## Ba3In4O9 in R3, #146
MACE-MPA-0+D3(BJ) (machine-learned potential) results
cell volume per atom: 15.8 Å³ per atom

## Mg2ZrS2O2 in Cm
MACE-MPA-0 (machine-learned potential) results
cell volume per atom: 18.1 Å³ per atom

## H4NF in P63mc, #186, under 6 GPa pressure
PET-OMat-S+D3(BJ) (machine-learned potential) results
cell volume per atom: 8.1 Å³ per atom
measured: H4NF (P63mc) at ambient pressure: volume = 10.17 Å³/atom (diffraction)

## tantala in Cmmm, #65
PET-MAD-S 1.6+D3(BJ) (machine-learned potential) results
cell volume per atom: 13.7 Å³ per atom
measured: Ta2O5 (Pmmm): volume = 12.73 Å³/atom (diffraction)